Simulation summary

When AlPtHfLi (space group F-43m) is calculated with MACE-MPA-0 (machine-learned potential), the volume is 15.6 Å³ per atom.
When ordered Rb0.5K1.5TlI3 (space group C2) is calculated with r2SCAN+SOC (remark: doubtful: it includes the strain energy of another functional's geometry), the formation energy is -1.47 eV per atom.
We ran DFT (PBEsol) on TiAg2Cs2S4 (space group C222) and found that its electron effective mass is 0.68 electron masses.
In experiments on unstrained Cu3N (Pm-3m), the volume is 13.87 Å³/atom (diffraction). We ran r2SCAN meta-GGA on anti-ReO3 Cu3N (+1.5% isotropic strain within the (001) plane) and found that its volume is 13.9 Å³ per atom.
We ran r2SCAN+SOC on ordered InP0.4As0.4Sb0.2 (space group R3m) and found that its formation energy is -0.33 eV per atom.
We ran r2SCAN meta-GGA on tetragonal YSi2 (ε_biax = +1.5% in the (001) plane, all other strains zero) and found that its density of states within about 0.2 eV of the Fermi level is 0.424 states/eV per atom, its energy relative to the unstrained cell is 5.257 meV/atom and its mean in-plane stress, positive in tension is 2.761 GPa.
We ran DFT (PBEsol) on Be2SrN2 (space group I4/mcm) (remark: without LO-TO splitting) and found that its highest zone-center phonon is 1049 cm⁻¹.
When ordered Cs0.75K0.25I (space group Cmmm) is calculated with PET-MAD-S 1.6 (machine-learned potential), the elastic Debye temperature is 104.8 K.
When Ba4Pt (space group Pm-3m) is calculated with SevenNet-0 (machine-learned potential), the formation energy is -0.40 eV per atom.
We ran DFT (PBEsol) on OsGaIn (space group I4mm) and found that its volume is 16.2 Å³ per atom.
We ran PET-OMat-S (machine-learned potential) on Mo3Nb5 (space group P4/mmm) (under 1.5 GPa pressure) and found that its lowest optical phonon at the zone centre (negative if imaginary) is 49.69 cm⁻¹.
When Cu2CdGeSe3Te (space group Cm) (+1% uniaxial strain along [010]) is calculated with r2SCAN meta-GGA, the lattice constant a is 8.329 Å, the lattice constant b is 8.380 Å, the lattice constant c is 6.947 Å, the density is 5.733 g/cm³, the mean distance to the nearest neighbour is 2.466 Å and the shortest distance from Se to its first shell of neighbours is 2.413 Å.
When YAg2Zn2 (space group I4/mmm) (+2.4% biaxial strain in the (110) plane) is calculated with DFT (PBEsol), the volume is 19.2 Å³ per atom.
We ran PET-MAD-S 1.6 (machine-learned potential) on GaAgPH (space group P3m1) and found that its volume is 16.2 Å³ per atom.
We ran MACE-MPA-0 (machine-learned potential) on CoRh3Sn8 (space group P422) and found that its lowest optical phonon at the zone centre (negative if imaginary) is 58.01 cm⁻¹.
When ordered Si0.5Ge0.25Sn0.25 (space group R3m) (under 4 GPa pressure) is calculated with PET-OMAD-S (machine-learned potential), the volume is 22.6 Å³ per atom.
In the lab, Al2O3 (C2/m) shows a = 11.86, c = 5.63 Å (powder, X-ray diffraction, on the paper's own axes). In the lab, unstrained Al2O3 (θ, C2/m) shows a density of 3.56 g/cm³ (293 K). When theta-Al2O3 (space group C2/m) (ε_[010] = -1%, uniaxial) is calculated with r2SCAN meta-GGA, the lattice constant a is 11.86 Å, the lattice constant b is 2.880 Å, the lattice constant c is 5.619 Å, the density is 3.636 g/cm³, the mean distance to the nearest neighbour is 1.783 Å and the shortest distance from Al to its first shell of neighbours is 1.750 Å.
When cubic YOH (space group F-43m) is calculated with DFT (PBEsol), the mean electronic relative permittivity is 4.901, the long-wavelength refractive index (mean over directions) is 2.214 and the birefringence (extraordinary less ordinary index) is 0.000.
We ran HSE06 hybrid DFT on ordered Al0.25In0.75OF (space group P3m1) and found that its transverse speed of sound in a polycrystal is 2.814 km/s and its elastic Debye temperature is 388.3 K.
We ran SevenNet-l3i5 (machine-learned potential) on B4PAsSb2 (space group I-42m) and found that its shear modulus (Hill average) is 75.06 GPa, its Young's modulus (Hill average) is 190.6 GPa, its elastic constant C11 is 210.2 GPa, its elastic constant C12 is 98.66 GPa, its elastic constant C13 is 102.2 GPa and its elastic constant C33 is 215.1 GPa.
When Al2CS (space group I-42d) is calculated with PBEsol on HSE06 bands + spin-orbit coupling, the electron mobility at 300 K (mean over directions) is 478.2 cm²/(V s), the electron mobility at 300 K (in the basal plane) is 554.8 cm²/(V s), the electron mobility at 300 K (along c) is 325.1 cm²/(V s), the hole mobility at 300 K (mean over directions) is 53.46 cm²/(V s), the hole mobility at 300 K (in the basal plane) is 57.39 cm²/(V s) and the hole mobility at 300 K (along c) is 45.60 cm²/(V s).
We ran WC on CaMgSe2 (space group P4/mmm) and found that its hole mass (harmonic mean over directions) is 0.315 m_e.
We ran DFT (PBEsol) on Zn3CuAgLa (space group P-6m2) and found that its resistivity times mean free path, ρλ (in the basal plane) is 13.16 10⁻¹⁶ Ω m², its resistivity times mean free path, ρλ (along c) is 11.99 10⁻¹⁶ Ω m², its Poisson's ratio (Hill average) is 0.305, its longitudinal speed of sound in a polycrystal is 4.313 km/s, its transverse speed of sound in a polycrystal is 2.285 km/s and its elastic Debye temperature is 292.5 K.
We ran DFT (PBEsol) on SrLiNaBr4 (space group Cm) and found that its bulk modulus is 12 GPa.